First-principles data

We ran r²SCAN on LiVO<sub>3</sub>(102) surface (Pbcn) (remark: perhaps lowered by a distortion) and found that its surface energy is 0.59 J/m2.
When SrZn2P2 (P-3m1) (temperature: 300) is calculated with Boltzmann equation in r2SCAN, the mean lattice thermal conductivity in r2SCAN at 300 K is 8.2 W/(m K), the lattice thermal conductivity in its worst direction at 300 K by the Boltzmann equation in r2SCAN is 6.01 W/(m K), the ratio of the best direction's lattice thermal conductivity to the worst's at 300 K by the Boltzmann equation in r2SCAN is 1.54, the mean width of the phonons, as a share of their frequency, at 300 K by the Boltzmann equation in r2SCAN is 2.15 % and the share of the lattice thermal conductivity that is tunnelling between modes at 300 K by the Boltzmann equation in r2SCAN is 1.38 %.
We ran r²SCAN on ZnSnO<sub>2</sub> (C2/m) and found that its shear modulus is 16 GPa and its Young's modulus is 43 GPa.
When YIn<sub>5</sub>O<sub>2</sub> (P-3m1) is calculated with r²SCAN, the shear modulus is 12 GPa and the Young's modulus is 33 GPa.
When the (10-1) surface of Tl2Ag2TeS (P21/m) is calculated with r²SCAN, the surface energy is 0.25 J/m2.
We ran r²SCAN on NbGa3 (I4/mmm) and found that its density is 8.00 g/cm³, its energy above competing phases is -21 meV/atom, its cohesive energy is 4.09 eV/atom and its states at Fermi level is 0.15 per eV per atom.
We ran r²SCAN on Be<sub>2</sub>Mn<sub>2</sub>Al<sub>3</sub>Ir<sub>5</sub>Se<sub>16</sub> (P2/m) and found that its shear modulus is 44 GPa and its Young's modulus is 112 GPa.
Measurements on SO3 (P21/c) find a volume of 13.78 Å³/atom (diffraction). When beta-SO3 (P21/c) is calculated with optB86b-vdW, the volume is 13.3 Å³/atom.
We ran r2SCAN+U on Cu<sub>13</sub>Mg<sub>3</sub>Co<sub>4</sub>Pt<sub>3</sub>Rh<sub>3</sub>O<sub>26</sub> (R3) and found that its magnetic moment is 0.00 μB/atom.
We ran r²SCAN on CaNd<sub>3</sub>Sc<sub>4</sub>Te<sub>8</sub> (P6<sub>3</sub>mc) and found that its ratio of the second-greatest to the greatest of the three principal plasma energies is 1, its share of sunlight that a flat surface absorbs is 55 %, its transmittance of daylight through a film 10 nm thick is 71 %, its plasmonic quality −ε1/ε2 at 633 nm is 0.29, its reflectance at 633 nm is 34 % and its contrast of the reflectance between polarisations at 633 nm is 22 points.
We ran DD-r2SCANH with spin-orbit coupling on K2Mg3Te4 (C222) and found that its theoretical band gap is 3.61 eV.
When TiV<sub>2</sub>O<sub>3</sub> (P-3m1) is calculated with r²SCAN, the density is 5.56 g/cm³, the energy above competing phases is 189 meV/atom and the cohesive energy is 6.06 eV/atom.
When W<sub>2</sub>B<sub>3</sub>(01-12) surface (R-3m) is calculated with r2SCAN+rVV10, the surface energy is 3.62 J/m2.
We ran rev-vdW-DF2 on SbTe<sub>5</sub> (P2/m) and found that its density is 6.57 g/cm³, its energy above competing phases is 42 meV/atom and its states at Fermi level is 0.51 per eV per atom.
We ran r2SCANh on ZnBe<sub>4</sub>(CN<sub>2</sub>)<sub>5</sub> (P4<sub>2</sub>/mmc) (remark: without LO-TO splitting) and found that its highest zone-center phonon is 2171 cm-1.
We ran r²SCAN on RhIr<sub>3</sub>O<sub>8</sub>(100) surface (Cmmm) and found that its work function is 6.11 eV.
We ran r2SCAN with independent particles and HSE06's gap, at 589 nm on gamma-Bi<sub>2</sub>MoO<sub>6</sub> and found that its birefringence at 589 nm, if that lies below the direct gap is 0.115 and its refractive index at 589 nm, if that lies below the direct gap is 2.49.
When cubic pyrochlore Ca<sub>2</sub>Ta<sub>2</sub>O<sub>7</sub> is calculated with Meep, on r2SCAN with the gap of HSE06, the efficiency of a flat lens's zone at 532 nm is 31 %.
When ordered Cd<sub>0.5</sub>Zn<sub>0.5</sub>Te<sub>0.5</sub>S<sub>0.5</sub> (Cc) is calculated with HSE06, the theoretical band gap is 1.90 eV.
We ran r²SCAN on Zr<sub>6</sub>AuIn (F4<sub>1</sub>32) and found that its magnetic moment is 0.00 μB/atom.
In the lab, LuVO4 (I41/amd) shows a thermal conductivity of 8 W/(m K) (single crystal, along c, undoped, approximate literature average). When zircon LuVO<sub>4</sub> (temperature: 300) is calculated with GGA-PBEsol, the lattice thermal conductivity along c at 300 K by the Boltzmann equation in PBEsol is 6.85 W/(m K).
When Tl6Ti2O6Se (C2/m) is calculated with r2SCAN+rVV10, the shear modulus is 10 GPa and the Young's modulus is 25 GPa.
We ran r2SCAN+rVV10 on Na<sub>2</sub>Pt<sub>3</sub>Sb<sub>2</sub>O<sub>12</sub> (P-1) and found that its bulk modulus is 80 GPa.
We ran G0W0@PBEsol on Fe<sub>3</sub>Ni (P4/mmm) and found that its lifetime of electrons at 2 eV by G0W0 from PBEsol is 2.9 fs, its inelastic mean free path of electrons at 2 eV by G0W0 from PBEsol is 1.0 nm, its lifetime of holes at 2 eV by G0W0 from PBEsol is 2.9 fs and its ratio of majority to minority electrons' paths at 2 eV by G0W0 from PBEsol is 23.0.